According to PBEsol, triclinic GaSbSSe3 in P1 has a mean atomic volume of 27.2 Å^3/atom.

At the PBEsol level, tetragonal Sc2Pt2BiSb in P-4m2 shows a mean atomic volume of 21.6 Å^3/atom.

At the PET-OMat-S (machine-learned potential) level, monoclinic SiC in C2/m (-3.6% [100] uniaxial strain) shows a mean atomic volume of 10.7 Å^3/atom. In experiments on unstrained SiC (R3m), the volume is 10.34 Å³/atom (diffraction).

According to HSE06, Lu4HfZrN6 in C2/m has a mean atomic volume of 12.7 Å^3/atom.

At the AM05 level, trigonal ordered Mg0.25Cd0.75S0.75Se0.25 in P3m1 (biaxial ε∥ = -2.4%, (0001) plane) shows a mean atomic volume of 24.7 Å^3/atom.

At the r²SCAN level, Lu4PdPt3P4 in Fmm2 shows a mean atomic volume of 18.1 Å^3/atom.

At the PBEsol level, rhombohedral ordered Mg0.2Cd0.2Zn0.6S in R3m shows a mean atomic volume of 20.9 Å^3/atom.

At the HSEsol level, Ti2MoSi2 in C2/m shows a mean atomic volume of 14.3 Å^3/atom.

According to r²SCAN, monoclinic Ca2Mn2Ge2C in C2/m (remark: doubtful: the run may have ended in a false, metastable or unconverged electronic or spin state) has a mean atomic volume of 17.7 Å^3/atom.

According to PBEsol, hexagonal NaCaLuH6 in P-6 has a mean atomic volume of 10.5 Å^3/atom.

At the r²SCAN+rVV10 level, cubic PtAlSi in F-43m shows a mean atomic volume of 16.1 Å^3/atom.

At the optB86b-vdW level, MoN in P63/mmc shows a mean atomic volume of 10.0 Å^3/atom. Experimentally, MoN (P63mc) has a volume of 10.01 Å³/atom (diffraction).

According to vdW-DF3-opt2, cubic BaSi2 in P4332 has a mean atomic volume of 25.3 Å^3/atom. As measured, BaSi2 (P-3m1) has a volume of 25.20 Å³/atom (diffraction).

According to HSE06, rhombohedral ordered In0.2Al0.8Sb0.2As0.8 in R3m (biaxial ε∥ = +0.5%, (11-20) plane) has a mean atomic volume of 25.4 Å^3/atom.

According to r²SCAN, orthorhombic InGa5PBi5 in Pmm2 has a mean atomic volume of 30.8 Å^3/atom.

According to GFN1-xTB (tight binding), cubic BeTe in F-43m (biaxial ε∥ = +0.5%, (111) plane) has a mean atomic volume of 21.6 Å^3/atom.

At the HSE06+D3 level, Zr3SSe5 in P31m shows a mean atomic volume of 25.5 Å^3/atom.

According to HSE06, cubic Cs2HfI6 in Fm-3m has a mean atomic volume of 47.1 Å^3/atom. Experimentally, it has a volume of 43.46 Å³/atom (diffraction).

At the PBEsol+D3 level, hexagonal CaCuAs in P63/mmc shows a mean atomic volume of 18.7 Å^3/atom.

According to r²SCAN+SOC, MgMo2O4 in Fd-3m (at 12 GPa) has a mean atomic volume of 10.5 Å^3/atom.

According to LDA, monoclinic ordered Cd0.4Hg0.4Zn0.2Se in Cm has a mean atomic volume of 26.6 Å^3/atom.

According to r²SCAN, cubic AuSn in Fm-3m has a mean atomic volume of 23.0 Å^3/atom. Experiment gives AuSn (P63/mmc) a volume of 22.35 Å³/atom (diffraction).

According to PBEsol, K6AgAuO2 in P-6m2 has a mean atomic volume of 30.7 Å^3/atom.

At the r²SCAN level, tetragonal Cs2SeCl4Br2 in I4/mmm (biaxial ε∥ = -3%, (001) plane) shows a mean atomic volume of 31.8 Å^3/atom.

According to mBEEF, rhombohedral RbLi2SbBr6 in R-3 (biaxial ε∥ = -0.8%, (0001) plane) has a mean atomic volume of 34.4 Å^3/atom.

At the r²SCAN level, NiAs-type MgTe in P63/mmc shows a mean atomic volume of 26.3 Å^3/atom. Measurements on MgTe (P63mc) find a volume of 32.42 Å³/atom (diffraction).

At the vdW-DF-cx level, rhombohedral Mg2IrAl3 in R-3m shows a mean atomic volume of 16.9 Å^3/atom.

At the PET-OMAD-S (machine-learned potential) level, orthorhombic Ba6SrCa2Zn3 in Cmm2 shows a mean atomic volume of 40.5 Å^3/atom.

At the HSE06 level, Ti3RhZn2 in P4mm shows a mean atomic volume of 15.3 Å^3/atom.

At the MACE-MPA-0 (machine-learned potential) level, tetragonal NbPtSi in P4/nmm shows a mean atomic volume of 15.6 Å^3/atom. As measured, NbPtSi (Pnma) has a volume of 15.00 Å³/atom (diffraction).

According to vdW-DF, tetragonal Pd3Hg in I4/mmm has a mean atomic volume of 17.7 Å^3/atom.

At the HSE06 level, orthorhombic Al3Rh3Ni2PdZn3 in Imm2 shows a mean atomic volume of 12.9 Å^3/atom.